Calculated properties

* hexagonal S2 W1 in P6<sub>3</sub>/mmc, +4.5% uniaxial strain along [1-100]: LDA (remark: without LO-TO splitting) highest Γ-point phonon frequency 434 cm^-1; vs experiment: S2 W1 (P63/mmc): highest zone-centre phonon = 438 cm⁻¹ (at 300 K, by infrared reflectance, on a pressed pellet)
* trigonal Mo1 S2 Se2 W1 in P-3m1, +0.5% uniaxial strain along [1-100]: HSE06@PBE computed band-gap energy 0.87 eV; vs experiment: Mo1 S2 Se2 W1 (alloy, P63/mmc): optical gap = 1.74 eV (nanostructure, UV-Vis absorbance)
* orthorhombic Si4 Ta1 Ti1 in Amm2: PBEsol maximum distance from Ta to its first-shell neighbors 2.918 Å
* cubic Ba2 Si1 in Fm-3m, -0.75% biaxial strain in the (001) plane: HSE06 computed direct band gap 0.263 eV
* orthorhombic O4 Si1 Sn1 in Cmmm, +1.2% biaxial strain in the (010) plane: rigid-ion Morse (force field) mean atomic volume 10.3 Å3/atom
* trigonal Mg1 N2 Sn1 in P3m1: PET-MAD-S 1.6 (machine-learned potential) formation energy -0.41 eV/atom
* monoclinic Co1 Cu1 N4 Sr4 in C2/m, -0.5% biaxial strain in the (001) plane: PET-MAD-S 1.6 (machine-learned potential) mean atomic volume 18.3 Å3/atom
* tetragonal Br2 H1 Na1 Sn1 in P4/mmm: PBEsol formation energy -0.79 eV/atom
* rutile (TiO<sub>2</sub>), +1% biaxial strain in the (001) plane: PBE0 computed band-gap energy 4.09 eV; vs experiment: unstrained TiO2 (rutile, P42/mnm): band gap = 3.03 eV (direct forbidden)
* orthorhombic Al3 Cu1 Ir1 Ni1 in Cmcm: SevenNet-0 (machine-learned potential) (remark: without LO-TO splitting) highest Γ-point phonon frequency 357 cm^-1
* monoclinic Li4 O6 Ta1 Y1 in C2, +1.6% uniaxial strain along [100]: PBEsol a-axis length 5.369 Å, unit-cell parameter b 9.112 Å, c-axis length 5.400 Å, theoretical density 5.325 g cm⁻³, average nearest-neighbor distance 2.043 Å, shortest center-to-vertex distance in the O coordination polyhedron 1.984 Å
* orthorhombic H2 Ti1 Zr1 in Pmmm: LAK DOS within ~0.2 eV of E<sub>F</sub> 0.448 states/eV per atom, average electron speed at the Fermi level 3.362 10⁵ m/s
* orthorhombic Ca1 I1 Sb1 Sr1 in Pmmm: LDA compression modulus 36 GPa
* monoclinic Al1 As6 Ga4 In1 in Cm, +2.4% biaxial strain in the (001) plane: PBE0@PBE (remark: doubtful: a single step from semilocal orbitals may not be sound here) computed band-gap energy 1.33 eV
* trigonal Al1 Ga1 N1 Sb1 in P3m1: PBE DOS within ~0.2 eV of E<sub>F</sub> 0.335 states/eV per atom
* ZrSn4S10 in P-3m1, -0.8% biaxial strain in the (0001) plane: PBE+D3(BJ) computed band-gap energy 0.92 eV
* cubic Co1 Mn1 Ni2 in F-43m: PBEsol formation energy 0.11 eV/atom
* monoclinic Hf1 O8 Si3 in C2: PBEsol theoretical density 3.054 g cm⁻³, average nearest-neighbor distance 1.657 Å, unit-cell parameter b 7.651 Å, conventional-cell β 90.14 deg
* hexagonal Ag1 B1 in P6<sub>3</sub>/mmc: r2SCAN+rVV10 DOS within ~0.2 eV of E<sub>F</sub> 0.218 states/eV per atom, average electron speed at the Fermi level 6.310 10⁵ m/s
* monoclinic Hf2 Si4 Ta1 Ti1 in Pm: PBEsol mean distance between the tantalum site and the 7 closest atoms 2.687 Å
* hexagonal Mo1 S4 Sn1 in P-6m2, +4.5% uniaxial strain along [0001]: r2SCAN+rVV10 lowest ω<sub>opt</sub>(Γ) (< 0 if imaginary) -43.49 cm^-1
* cubic Hf1 Si2 in Fm-3m: rev-vdW-DF2 DOS within ~0.2 eV of E<sub>F</sub> 0.766 states/eV per atom, average electron speed at the Fermi level 4.316 10⁵ m/s, total energy with respect to the Cmcm structure 816.7 meV atom⁻¹
* InB2N3 in C2/m: rVV10 theoretical density 4.400 g cm⁻³, average nearest-neighbor distance 1.565 Å, a-axis length 13.48 Å, unit-cell parameter b 2.691 Å, c-axis length 8.585 Å, conventional-cell β 120.1 deg
* tetragonal Al2 Cu1 Ni2 Ru1 in P-4m2: PBEsol a-axis length 4.120 Å, c-axis length 5.216 Å, theoretical density 6.300 g cm⁻³, average nearest-neighbor distance 2.393 Å, shortest center-to-vertex distance in the Ni coordination polyhedron 2.402 Å, maximum distance from Ni to its first-shell neighbors 2.919 Å
* tetragonal Au2 Cl6 Cs1 Li1 in I-4m2: r2SCAN formation energy -1.03 eV/atom
* tetragonal Pb5 S3 Te2 in I4/mmm: LDA mean atomic volume 28.2 Å3/atom
* monoclinic As3 Sb1 in Pm, -1.6% uniaxial strain along [001]: PBEsol+D3(BJ) mean atomic volume 22.2 Å3/atom
* tetragonal Cd2 Te3 Zn1 in I-4m2, at 3 GPa: Stillinger-Weber (force field) mean atomic volume 30.2 Å3/atom
* trigonal Co1 Pt2 Si6 in P-3m1: SevenNet-l3i5 (machine-learned potential) elastic stiffness constant C<sub>44</sub> 14.39 GPa, isotropic Poisson ratio (VRH) 0.434, speed of sound (longitudinal, polycrystalline) 4.739 km s⁻¹, shear sound speed (polycrystalline) 1.619 km s⁻¹, Debye temperature from elastic constants 223.1 K
* Ge: LDA isotropic Poisson ratio (VRH) 0.198, empirically estimated Vickers hardness 8.301 GPa, speed of sound (longitudinal, polycrystalline) 5.144 km s⁻¹, shear sound speed (polycrystalline) 3.155 km s⁻¹, Debye temperature from elastic constants 370.9 K; vs experiment: Poisson's ratio = 0.26 (296 K), microindentation hardness = 800 kgf/mm² (single crystal), longitudinal speed of sound = 5400 m/s (low frequency), transverse speed of sound = 3.18 km/s (298 K, quasi-isotropic), Debye temperature = 370 K (diamond structure, approximate value)
* trigonal Al3 As1 Bi1 Sb1 in P3m1: PET-OMat-S (machine-learned potential) lowest ω<sub>opt</sub>(Γ) (< 0 if imaginary) 38.73 cm^-1
* cubic Bi1 Pt1 Y1 in F-43m, -4.5% biaxial strain in the (111) plane: revPBE ΔE vs. the undeformed cell 55.36 meV atom⁻¹, mean in-plane normal stress in the tension-positive convention -7.726 GPa